Formula & Space group & System & Method & Remark & Result & expt. \\
\hline
rutile MoO₂ & P4₂/mnm, tetragonal & - & DFT-r2SCAN & - & ΔH_f -2.02 eV atom⁻¹ & formation enthalpy -130 kcal/mol (tetragonal, TiO2 type, 298 K) \\
AgCu₂ intermetallic & C2/m, monoclinic & - & HISS & - & N(E) within ~0.4 eV of E_F 0.218 states/eV per atom & - \\
WV2IrO8 & Imm2 & In substituting for V (site 2 of 2), 1 in 6 & DFT-r2SCAN & - & N(E) within ~0.4 eV of E_F 0.189 states/eV per atom; spin polarization ratio near the Fermi energy 76.17 %; total magnetic moment per cell 7 Bohr magnetons; highest spin magnetic moment among all atomic sites 1.442 Bohr magnetons & - \\
TaFe₂Al intermetallic & P4/mmm, tetragonal & neutral aluminum vacancy defect (VAl), 32-atom supercell, referenced to the pure elements & OFR2 & doubtful: it includes the strain energy of another functional's geometry & energy of formation 4.70 eV & - \\
Zr5Ga3 & I4/mcm & - & PET-OMAD-S (machine-learned potential) & - & elastic tensor component C44 22.93 GPa; Poisson's ratio (Voigt–Reuss–Hill average) 0.327; polycrystalline longitudinal elastic wave velocity v_l 4.693 km/s; speed of sound (shear waves, polycrystal) 2.377 km/s; Debye temperature from elastic constants 295.6 K & - \\
HgZn₃S₃Te & P3m1, trigonal & phosphorus-on-sulfur substitution (PS) (next to 3 Hg and 1 Zn), sublattice concentration 1/12 & DFT (LDA) & - & calculated E_LUMO − E_HOMO 0.000 eV & - \\
KAt & Fm-3m, cubic & neutral interstitial hydrogen (Hᵢ), periodic cell with 32 atoms & DFT (LDA) & - & total magnetic moment per cell 1 Bohr magnetons & - \\
Ti₂MnTe₆ (titanium manganese telluride) & P-3m1, trigonal & neutral tellurium vacancy defect (VTe) (site 1 of 3), periodic cell with 36 atoms & DFT (LDA) & - & N(E) within ~0.4 eV of E_F 0.512 states/eV per atom; spin polarization ratio near the Fermi energy 9.92 %; total magnetic moment per cell 13.9 Bohr magnetons; highest spin magnetic moment among all atomic sites 3.989 Bohr magnetons & - \\
Ta₄FeRh intermetallic & P4/mcc, tetragonal & (101) face, 3.9 Å thick layer & DFT-PBEsol & - & N(E) within ~0.2 eV of E_F 1.113 states/eV per atom & - \\
BaSnO₃ (barium tin oxide) & R-3, rhombohedral & neutral oxygen vacancy defect (VO), periodic cell with 40 atoms & DD-RSH-CAM & - & calculated widest DOS gap near the Fermi level E_F 3.984 eV; calculated E_LUMO − E_HOMO 3.984 eV & undoped BaSnO3 (cubic perovskite, Pm-3m): band gap 2.99 eV (single crystal, 300 K, optical absorption) \\
UPS(100) surface & P4/nmm, tetragonal & 7.4 Å thick layer & PBEsol+SOC & - & N(E) within ~0.2 eV of E_F 1.659 states/eV per atom; highest spin magnetic moment among all atomic sites 1.498 Bohr magnetons; maximum absolute local orbital moment 1.823 Bohr magnetons & - \\
MnCoGe (manganese cobalt germanide) & Pnma, orthorhombic & - & DFT-PBEsol & - & average volume per atom 12.3 A^3/atom & - \\
YZnSn₂ intermetallic & P4/nmm, tetragonal & - & DFT-r2SCAN & - & ΔH_f -0.49 eV atom⁻¹ & - \\
NbFe2In & Fm-3m & (110) surface, 8.6 Å film & DFT-r2SCAN & - & work function 4.50 eV & - \\
CaCuPtGe₂ (calcium copper platinum germanide) & I-4m2, tetragonal & (100) face, 6.3 Å thick layer & DFT-r2SCAN & doubtful & N(E) within ~0.2 eV of E_F 0.597 states/eV per atom & - \\
TaNb2Mo3 & P4/mmm & (110) surface, 9.0 Å film & DFT-HSE06 & - & N(E) within ~0.2 eV of E_F 0.718 states/eV per atom & - \\
Fe₂Co₅Ni₃ intermetallic & P3m1, trigonal & - & DFT (LDA) & doubtful: it includes the strain energy of another functional's geometry & ΔH_f 0.03 eV atom⁻¹ & - \\
SrAl₂H₂ (strontium aluminum hydride) & - & (11-20)-oriented film, approximately 14 Å thick, with Cl on the outermost H sites & DFT-PBEsol & - & N(E) within ~0.2 eV of E_F 0.196 states/eV per atom & - \\
YCu₃Al₂ intermetallic & P6/mmm, hexagonal & - & DFT-r2SCAN & - & N(E) within ~0.4 eV of E_F 0.405 states/eV per atom & - \\
Pt4CuSe8 & R-3m & neutral Pt interstitial, 26-atom cell & BEEF-vdW & - & N(E) within ~0.4 eV of E_F 0.269 states/eV per atom & - \\
CsRbSb₂S₄(100) surface & C2, monoclinic & 7.9 Å thick layer & DFT-HSE06 & - & average nearest-neighbor distance ⟨d_NN⟩ 2.645 angstrom; geometric slab thickness excluding atomic radii 5.499 angstrom; shortest interatomic distance d_min 2.386 angstrom & - \\
SnSi₅ (tin silicide) & Cmc2₁, orthorhombic & - & OFR2 & - & N(E) within ~0.4 eV of E_F 0.057 states/eV per atom & - \\
Cd₂SnO₄ (cadmium tin oxide) & Pbam, orthorhombic & carbon-on-oxygen substitution (CO) (5-fold site), sublattice concentration 1/16 & PBEsol+D3 & - & total magnetic moment per cell 2.062 Bohr magnetons; highest spin magnetic moment among all atomic sites 0.950 Bohr magnetons & - \\
MgBi₄O₈ (magnesium bismuth oxide) & P-1, triclinic & - & r²SCAN+D4 & - & calculated widest DOS gap near the Fermi level E_F 1.077 eV; calculated E_LUMO − E_HOMO 1.077 eV & - \\